Simulation summary

With HSE06, we obtain for CaCl₆Cs₂Sr in Fm3̄m, no. 225 a volume of 34.5 Å3/atom. With r²SCAN+D3(BJ), we obtain for Ba₃Ca₃O₁₈Sr₂Ta₄ in P6̄, no. 174 a volume of 15.5 Å3/atom. Calculations on NbSi3CGe3 in Pmm2 with LDA yield a volume of 18.4 Å3/atom. Calculations on BNaO₄V in I4̄, no. 82 with HSE06 yield a volume of 12.2 Å3/atom. With rMS-RPBEl, we obtain for AuGa in Pnma a volume of 17.6 Å3/atom. In experiments on AuGa (Pnma), the volume is 17.14 Å³/atom (diffraction). With PBEsol, we obtain for HfTi3Si2C6 in P3m1 (+1.5% biaxial strain in the (0001) plane) a volume of 12.6 Å3/atom. With r²SCAN+rVV10, we obtain for Ge3S2SeTe3 in R3 a volume of 25.3 Å3/atom. Calculations on BaCaF₂ in R3̄m, no. 166 (+1.6% uniaxial deformation along [112̄0]) with CAM-B3LYP yield a volume of 26.6 Å3/atom. With r2SCAN, we obtain for Al₂As₄In₄NSb in Pm, no. 6 (+1.5% uniaxial deformation along [100]) a volume of 25.2 Å3/atom. With WC, we obtain for Au₃NbSe₃Te in R3m, no. 160 a volume of 27.8 Å3/atom. Calculations on Lu₂MgZn in P4/mmm, no. 123 with HSE06 yield a volume of 24.1 Å3/atom. Calculations on La₂S₃Se in Imm2, no. 44 with PBEsol yield a volume of 26.0 Å3/atom.